Q: What does GGA-PBE give for Pb2GeSe3 (P-3m1) (P-3m1 configuration, 33% heteroatomic pairs)?
A: The volume is 27.4 Å³/atom.

Task: estimate the WC result for Pb2SnTiO6 (Amm2) (biaxially strained by +1% in the (001) plane).
Answer: volume 13.4 Å³/atom

Task: estimate the GGA-PBEsol result for ordered Mg0.25Cd0.75O (P3m1).
Answer: volume 15.2 Å³/atom

Task: estimate the GGA-PBEsol result for Ta3Nb4VN8 (Cm).
Answer: volume 10.4 Å³/atom

Task: estimate the SevenNet-l3i5 (machine-learned potential) result for SnFCl (P4/nmm).
Answer: volume 20.5 Å³/atom
As measured, SnFCl (Pnma) has a volume of 22.59 Å³/atom (diffraction).

Q: What does GGA-PBE give for SrAl2TiO6 (P4/mmm)?
A: The volume is 10.1 Å³/atom.

Task: estimate the GGA-PBEsol result for Sc2BN3 (P63mc).
Answer: volume 11.6 Å³/atom

Q: What does GGA-PBE give for Ag3AsS3 (R3c) (biaxially strained by -2.4% in the (0001) plane)?
A: The volume is 22.6 Å³/atom.
When unstrained Ag3AsS3 (R3c) is measured, the volume is 21.03 Å³/atom (300 K, diffraction).

Q: What does GGA-PBEsol give for LiWO2 (R-3m)?
A: The volume is 8.9 Å³/atom.

Task: estimate the GGA-PBEsol result for LaBrCl2 (Pm).
Answer: volume 27.2 Å³/atom

Task: estimate the DFT-LDA result for TiAl3-type TaGa3.
Answer: volume 15.1 Å³/atom
Measurements on it find a volume of 16.05 Å³/atom (diffraction).

Q: What does r2SCAN meta-GGA give for α-quartz SiO2 (P3221) (remark: doubtful)?
A: The volume is 12.7 Å³/atom.
When it is measured, the volume is 12.56 Å³/atom (298 K, diffraction).

Q: What does RPBE give for Au4InSb (F-43m) (at 6 GPa)?
A: The volume is 20.6 Å³/atom.

Q: What does PBE+D3(BJ) give for MoCrS4 (P-6m2) (biaxially strained by -1.2% in the (0001) plane)?
A: The volume is 16.2 Å³/atom.

Task: estimate the MACE-MPA-0 (machine-learned potential) result for SnSi2 (I4/mmm) (biaxially strained by -0.75% in the (110) plane).
Answer: volume 19.6 Å³/atom

Task: estimate the GFN1-xTB (tight binding) result for NiSi (P63/mmc) (hexagonal wurtzite as starting point).
Answer: volume 16.5 Å³/atom
Measurements on NiSi (Pnma) find a volume of 12.10 Å³/atom (diffraction).

Task: estimate the DFT-LDA result for wurtzite CdSe (P63mc).
Answer: volume 27.0 Å³/atom
In experiments on it, the volume is 28.05 Å³/atom (diffraction).

Q: What does MACE-MPA-0 (machine-learned potential) give for ZrWO5 (I4mm)?
A: The volume is 20.1 Å³/atom.

Q: What does r2SCAN meta-GGA give for Cs2SiF6 (Fm-3m) (external pressure of 10 GPa)?
A: The volume is 15.2 Å³/atom.
In the lab, Cs2SiF6 (Fm-3m) at ambient pressure shows a volume of 19.52 Å³/atom (diffraction).

Task: estimate the r2SCAN meta-GGA result for In4NPAs2 (Cm) (Cm order with 46% unlike pairs).
Answer: volume 24.1 Å³/atom

Task: estimate the GGA-PBEsol result for InGa2As3 (Imm2) (-0.5% biaxial strain in the (010) plane).
Answer: volume 24.2 Å³/atom

Q: What does GGA-PBEsol give for HfGeO4 (P-4m2)?
A: The volume is 10.4 Å³/atom.
Experimentally, HfGeO4 (I41/a) has a volume of 10.34 Å³/atom (diffraction).

Task: estimate the GGA-PBE result for In4AlGa3P6As2 (Pm) (-1.6% biaxial strain in the (001) plane).
Answer: volume 23.7 Å³/atom

Task: estimate the DFT-LDA result for simple cubic As.
Answer: volume 19.2 Å³/atom
As measured, As (R-3m) has a volume of 21.52 Å³/atom (299 K, diffraction).

Task: estimate the GGA-PBEsol result for RuNiGe4 (R-3m) (biaxially strained by +1% in the (11-20) plane).
Answer: volume 16.0 Å³/atom

Q: What does r2SCAN meta-GGA give for CuGeO2 (P4/nmm) (external pressure of 7.5 GPa)?
A: The volume is 13.0 Å³/atom.

Task: estimate the MACE-MPA-0 (machine-learned potential) result for InGa2AlO6 (Cm) (biaxially strained by +0.8% in the (001) plane).
Answer: volume 11.7 Å³/atom

Q: What does GGA-PBE give for MnGe3SSe3 (R3m)?
A: The volume is 21.4 Å³/atom.

Task: estimate the PET-OMat-S (machine-learned potential) result for Pd4GeSi3 (Pm) (+1.2% biaxial strain in the (001) plane).
Answer: volume 15.6 Å³/atom

Task: estimate the GGA-PBEsol result for ordered Hf0.5Zr0.5O2 (P21).
Answer: volume 11.5 Å³/atom

Q: What does PBE+D3(BJ) give for ordered In0.5Ga0.5Sb (P3m1)?
A: The volume is 32.3 Å³/atom.

Q: What does CHGNet 0.3.0 (machine-learned potential) give for Sr2ZrTiO6 (I4/m) (external pressure of 6 GPa)?
A: The volume is 12.8 Å³/atom.